Calculated properties

Compound & Space group & System & Theory & Remark & Result & experiment \\
\hline
double perovskite LiLa2NbO6 & - & (11-2) slab & r2SCAN & - & surface energy σ 1.02 J m-2 & - \\
Sr4CrO6 & R-3c & - & r2SCAN & the magnetic order is undecided & net magnetization 0.18 Bohr magnetons per atom & - \\
Ho2ScHfRe6Ir2 & #156 & (10-12) slab & r2SCAN & - & surface energy σ 2.58 J m-2 & - \\
Li2Mg3SnP4 & #121 & spin-restricted & r2SCAN & - & density 2.60 g/cc; cohesive energy of the solid 3.19 eV atom⁻¹ & - \\
RbTlAt4 & I4mm & - & r2SCAN+rVV10 & - & density 6.57 g/cc; energy relative to competing phases 36 meV/atom & - \\
NbWO4 & P-1 & - & r2SCAN & - & formation energy from the elements -2.41 eV atom⁻¹ & - \\
K2Sn2O3 & #155 & - & r2SCAN+rVV10 & - & average volume per atom 20.7 Å3/atom & K2Sn2O3 (R-3m): volume 21.28 Å³/atom (diffraction) \\
AuTi15O32 & C2/m & - & r2SCANh & - & formation energy from the elements -3.11 eV atom⁻¹ & - \\
Pd5PtSnSi2 & #6 & (21-1) slab & r2SCAN & on the PtSi side of (21−1), nearest to Pt and Si & energy barrier for dissociating gaseous CO2 on the surface (r²SCAN) 0.62 eV; dissociation barrier of adsorbed CO2 (r2SCAN) 0.48 eV; final-state energy for CO2 dissociation onto adjacent sites (r2SCAN) -0.68 eV & - \\
Ca16La7ZnSb8O48 & P1 & - & r2SCAN & - & average volume per atom 13.9 Å3/atom & - \\
2H-LiTaS2 & P63/mmc & - & r2SCAN & - & formation energy from the elements -1.41 eV atom⁻¹ & - \\
RbMo26Bi4 & #123 & - & r2SCAN & - & K0 106 GPa & - \\
NbFeBeAl & #216 & (331) slab, spin-restricted & r2SCAN & may be polar & surface energy σ 2.74 J m-2 & - \\
CuAl21S32 & #115 & - & HSE06 & - & calculated bandgap 2.02 eV & - \\
Sm2WC2 & P42/mnm & - & r2SCAN & - & formation energy from the elements -0.38 eV atom⁻¹ & - \\
Cu3AsSe2S2 & C2 & - & r2SCAN & - & average volume per atom 19.7 Å3/atom & - \\
WBTe3 & #164 & - & HSE06 & - & calculated bandgap 1.37 eV & - \\
K3SbSe3 & #198 & (100) slab & r2SCAN+rVV10 & - & ionization potential (IP) 4.31 eV & - \\
Rh4GaGeAs2 & Pm & (011) surface & r2SCAN & on the GaAs side of (011), with the saddle 0.06 eV below the gas & energy barrier for dissociating gaseous H2 on the surface (r²SCAN) 0 eV & - \\
Na3Mg2NbO6 & #70 & - & r2SCAN & - & average volume per atom 10.8 Å3/atom & - \\
La2NiRuGe2 & #115 & (001) slab & r2SCAN & - & surface energy σ 0.43 J m-2 & - \\
BaIrAl2 & #63 & - & r2SCAN & - & net magnetization 0.00 Bohr magnetons per atom & - \\
AgAuAl2O4 & R-3m & - & r2SCAN & - & modulus of rigidity 68 GPa; Young's modulus 182 GPa & - \\
Zr19Te20 & #194 & - & r2SCAN & - & formation energy from the elements -1.03 eV atom⁻¹ & - \\
Ag15Ge2P15N32 & P1 & (001) surface & r2SCAN & may be polar & surface energy σ 1.44 J m-2 & - \\
MoRe2Al & #225 & - & r2SCAN & - & average volume per atom 14.7 Å3/atom & - \\
LiOsO4 & #65 & - & r2SCAN & - & maximum atomic magnetic moment μ_max 0.36 Bohr magnetons; Js 0.00 T; lowest energy among non-FM spin configurations, referenced to FM -59 meV per magnetic atom & - \\
rock-salt SrO & Fm-3m & - & r2SCANh & - & net magnetization 0.00 Bohr magnetons per atom & - \\
BeSiN2 (beryllium silicon nitride) & #26 & - & HSE06 & - & calculated minimum direct band gap 7.02 eV; density 3.28 g/cc; energy relative to competing phases -137 meV/atom & BeSiN2 (wurtzite, P63mc): density 3.12 g/cm³ (pycnometric) \\
MgZnSi2N4 & #4 & - & HSE06 & - & calculated bandgap 5.11 eV & - \\
BaAgCuGeS4 & C2 & - & r2SCAN & - & density 4.58 g/cc; energy relative to competing phases 21 meV/atom; cohesive energy of the solid 3.98 eV atom⁻¹ & - \\
CaNi4Ga6 & #187 & - & r2SCAN & - & average volume per atom 14.7 Å3/atom & - \\